La2C2P4ClF [Pm] / PET-MAD-S 1.6 (machine-learned potential) (remark: doubtful: it relaxed to a cell whose proportions differ from the given one's by over 8%) / atomic volume: 22.2 Å³/atom
Hf3 Nb1 Rh12 [Im-3m, No. 229], P = 8 GPa / GGA-PBEsol / atomic volume: 14.2 Å³/atom
As1 Te2 [C2/m, No. 12] / r2SCAN+D3(BJ) / atomic volume: 30.9 Å³/atom
Fe2 Ru2 V3 [C2/m, No. 12], all spins aligned parallel / r²SCAN (remark: doubtful) / atomic volume: 13.0 Å³/atom
Au3 O6 Sc1 [P-1, No. 2] / r²SCAN / atomic volume: 13.5 Å³/atom
Al4 As3 B2 N2 P1 [P1, No. 1], P = 15 GPa / HSE06 / atomic volume: 13.4 Å³/atom
Co3 Pd1 [Pmmn, No. 59] / EAM (force field) / atomic volume: 12.2 Å³/atom
Ag2 Cu4 In2 Ni1 [C2/m, No. 12] / SOGGA / atomic volume: 14.3 Å³/atom
pyrochlore Y<sub>2</sub>V<sub>2</sub>O<sub>7</sub>, (111) biaxial strain, ε = +0.75% / r²SCAN / atomic volume: 11.5 Å³/atom
Mo5 Ta2 Ti1 [I4/mmm, No. 139], ε_[110] = +1.6%, uniaxial / EAM (force field) / atomic volume: 16.4 Å³/atom
SiHBr3 [P63], at 4 GPa / HSE06+D3 / atomic volume: 23.4 Å³/atom
C<sub>4</sub>H<sub>5</sub>ClN<sub>2</sub>O<sub>4</sub> [P2<sub>1</sub>/c, No. 14], P = 3 GPa / r2SCAN+D3(BJ) / atomic volume: 8.9 Å³/atom; vs expt.: C4H5ClN2O4 (P21/c) at ambient pressure: volume 10.63 Å³/atom (294 K, diffraction)